{"compound": "cubic ScZrSi4", "space_group": "No. 216", "method": "r2SCAN-L", "volume [Å³ per atom]": 15}
{"compound": "orthorhombic YRhC2", "space_group": "No. 38", "method": "OFR2", "volume [Å³ per atom]": 13}
{"compound": "orthorhombic Cs2BaSrAsSb", "space_group": "No. 25", "method": "PET-OMAD-S+D3(BJ) (machine-learned potential)", "volume [Å³ per atom]": 42}
{"compound": "Hf2GaC", "space_group": "R-3m", "method": "r2SCAN+SOC", "volume [Å³ per atom]": 16}
{"compound": "orthorhombic Tl2H2I3Br", "space_group": "No. 42", "system": "(001)-plane biaxial strain: -0.5%", "method": "HISS", "volume [Å³ per atom]": 33}
{"compound": "orthorhombic ZrSi2CGe2", "space_group": "No. 44", "system": "(100)-plane biaxial strain: +1.5%", "method": "HISS", "volume [Å³ per atom]": 19}
{"compound": "tetragonal Cs2CdO2", "space_group": "No. 139", "method": "PET-OMat-S (machine-learned potential)", "volume [Å³ per atom]": 30}
{"compound": "Li2MgHgF6", "space_group": "R3", "system": "+2% uniaxial strain along [0001]", "method": "MACE-MPA-0 (machine-learned potential)", "volume [Å³ per atom]": 12}
{"compound": "rhombohedral Te2As2S", "space_group": "No. 166", "system": "under an applied pressure of 4 GPa", "method": "PET-MAD-S 1.6+D3(BJ) (machine-learned potential)", "volume [Å³ per atom]": 23}
{"compound": "rhombohedral Cd2Pd3Si", "space_group": "No. 166", "method": "r²SCAN", "volume [Å³ per atom]": 16}
{"compound": "tetragonal HfPb2", "space_group": "No. 129", "method": "OFR2", "volume [Å³ per atom]": 25}
{"compound": "rhombohedral PdPt2Bi2", "space_group": "No. 166", "system": "(0001)-plane biaxial strain: -1%", "method": "SevenNet-0 (machine-learned potential)", "volume [Å³ per atom]": 22}
{"compound": "orthorhombic BaCa", "space_group": "No. 65", "method": "SG4", "volume [Å³ per atom]": 49}
{"compound": "tetragonal Nb4Ni4SiGe3", "space_group": "No. 107", "system": "uniaxial strain ε = -0.75% along [110]", "method": "GGA-PBEsol", "volume [Å³ per atom]": 14}
{"compound": "orthorhombic Ag2InF5", "space_group": "No. 71", "method": "GGA-PBEsol", "volume [Å³ per atom]": 15}
{"compound": "CaCrF6", "space_group": "R-3", "method": "HSE", "volume [Å³ per atom]": 16, "measured": "volume 14.54 Å³/atom (diffraction)"}
{"compound": "tetragonal Ca2NiAuN", "space_group": "No. 123", "method": "SevenNet-l3i5 (machine-learned potential)", "volume [Å³ per atom]": 19}
{"compound": "orthorhombic Ti2TaAl3", "space_group": "No. 65", "method": "GGA-PBEsol", "volume [Å³ per atom]": 16}
{"compound": "orthorhombic GdCoGe3", "space_group": "No. 42", "method": "r²SCAN", "volume [Å³ per atom]": 18}
{"compound": "tetragonal TaNbCu3Al3", "space_group": "No. 99", "system": "(001)-plane biaxial strain: -1.5%", "method": "r2SCAN+D3(BJ)-ATM", "volume [Å³ per atom]": 14}
{"compound": "tetragonal ScSbTe", "space_group": "No. 129", "method": "SevenNet-0 (machine-learned potential)", "volume [Å³ per atom]": 28}
{"compound": "hexagonal YHBrI", "space_group": "No. 186", "method": "HSE06+D3", "volume [Å³ per atom]": 25}
{"compound": "tetragonal Ge3S2Se", "space_group": "No. 123", "method": "r²SCAN", "volume [Å³ per atom]": 21}
{"compound": "cubic Sr2LaFeO6", "space_group": "No. 225", "method": "MACE-MPA-0 (machine-learned potential)", "remark": "not the ground state", "volume [Å³ per atom]": 15}
{"compound": "orthorhombic Ba2Au3Si", "space_group": "No. 25", "method": "BLYP", "volume [Å³ per atom]": 30}
{"compound": "SrCdBiF", "space_group": "P4/nmm", "method": "r2SCAN+D3(BJ)-ATM", "volume [Å³ per atom]": 24}
{"compound": "monoclinic LaCN2I", "space_group": "No. 11", "method": "PET-OMat-S (machine-learned potential)", "volume [Å³ per atom]": 19}
{"compound": "trigonal Hg3S2Te", "space_group": "No. 156", "method": "PBEsol+D3(BJ)", "volume [Å³ per atom]": 28}
{"compound": "tetragonal ZrWGeSi3", "space_group": "No. 99", "method": "GGA-PBEsol", "volume [Å³ per atom]": 15}
{"compound": "hexagonal Zr2Au2GaAl", "space_group": "No. 187", "method": "r²SCAN", "volume [Å³ per atom]": 18}
{"compound": "monoclinic PdPt5Ag2", "space_group": "No. 10", "method": "r²SCAN", "volume [Å³ per atom]": 16}
{"compound": "β-beryllia", "method": "LDA+U", "volume [Å³ per atom]": 7, "measured": "volume 6.97 Å³/atom (diffraction)"}